Computed values

| Compound | Symmetry | Case | Theory | Remark | Result | measured |
|---|---|---|---|---|---|---|
| WMoO6 | Pm | - | vdW-DF-C09 | - | cell volume per atom 12 A^3/atom | - |
| Ga2AlAs3 | Imm2 | (010)-oriented surface, 18.3-Å-thick slab | PBE0@PBE | - | electron affinity χ 3.5 eV | - |
| ZrO2 | Pca21 | (100)-oriented surface, 5.3-Å-thick slab | HSE06@PBE | doubtful: the cells may differ in a second way, such as a distortion that only some of them made, so their differences needn't come from the stated change | ionisation energy 8.5 eV | - |
| 1T'-MoTe2 | - | atomically thin sheet, number of layers: 2 | r2SCAN+D3(BJ) | - | energy of cleavage 0.4 J m⁻² | - |
| TaNbN2 | Pmm2 | neutral V_N (next to 2 Nb and 4 Ta), supercell of 32 atoms | DFT-PBE | - | mean outward displacement of first-shell atoms from the defect site 0.012 Å; maximum atomic displacement in the host lattice 0.015 Å | - |
| La3LuZr4O14 | R-3m | - | DFT-PBEsol | - | CBM effective mass 0.72 m_e | - |
| trigonal Te | P3121 | (0001)-oriented surface, 9.9-Å-thick slab | DFT-PBEsol | - | vacuum work function 4.5 eV | Te (hexagonal, P3121): work function = 4.95 eV |
| Sc2Ge2Te5 | P-3m1 | - | rev-vdW-DF2 | - | Hill-averaged shear modulus GH 22.01 GPa; Young's modulus E in the Hill approximation 54.50 GPa; elastic constant C11 77.40 GPa; elastic constant C12 18.79 GPa | - |
| TaSiC2 | P3m1 | - | optB88-vdW | - | N(E) within ~0.4 eV of EF 0.252 states/eV per atom | - |
| KCNS | Pbcm | - | MACE-MPA-0 (machine-learned potential) | - | cell volume per atom 22 A^3/atom | volume = 20.93 Å³/atom (diffraction) |
| PdPtSTe | R3m | atomically thin sheet, number of layers: 3 | rev-vdW-DF2 | - | N(E) within ~0.2 eV of EF 0.575 states/eV per atom | - |
| MnNbBr6 | P-31m | - | rev-vdW-DF2 | - | formation energy from the elements -1.1 eV atom⁻¹ | - |
| ScAlO3 | R32 | - | DFT-HSE06 | - | computed Eg 6.4 eV | - |
| rock-salt InP | Fm-3m | neutral In-on-P antisite, 32-atom cell | DFT-PBEsol | - | mean outward displacement of first-shell atoms from the defect site 0.175 Å; maximum atomic displacement in the host lattice 0.175 Å | - |
| CsInO2 | P63/mmc | (11-20)-oriented surface, 3.4-Å-thick slab | LAK | - | electron affinity χ 1.9 eV | - |
| 3R-WS2 | R3m | atomically thin sheet, number of layers: 3 | DFT-PBEsol | doubtful | ionisation energy 4.9 eV | WS2 (R3m): ionisation energy = 5.74 eV (film, 1 layer) |
| BiSbTe3 | - | sheet | PBE+rVV10L | - | electron affinity χ 4.3 eV | - |
| InGaAl2P4 | Cm | (010)-oriented surface, 9.9-Å-thick slab | PBE+D3(BJ) | doubtful: it includes the strain energy of another functional's geometry | γ_surf 1.0 J m⁻² | - |
| zinc-blende GaAs | F-43m | - | vdW-DF-C09 | - | cell volume per atom 23 A^3/atom | volume = 22.59 Å³/atom (diffraction) |
| PbHgSe2 | R3m | - | DFT (LDA) | doubtful | CBM effective mass 0.37 m_e | - |
| InGa2N3 | Cmc21 | (100)-oriented surface, 5.0-Å-thick slab | GLLB-SC | - | computed Eg 2.9 eV | - |
| Co3Al2Fe | P-3m1 | - | DFT-PBE | doubtful: it includes the strain energy of another functional's geometry | formation energy from the elements -0.4 eV atom⁻¹ | - |
| Hf2CN | C2/m | O_N (site 1 of 2), with 25% oxygen | optB86b-vdW | doubtful: the average over energy may be far from the value at the Fermi level itself, and can even change the other way | N(E) within ~0.4 eV of EF 0.261 states/eV per atom | - |
| OsSnS | Pmn21 | (100)-oriented surface, 6.1-Å-thick slab | PBE0@PBE | doubtful: the step to a band edge, which was taken from another method's bands, may not hold here | computed Eg 1.1 eV | - |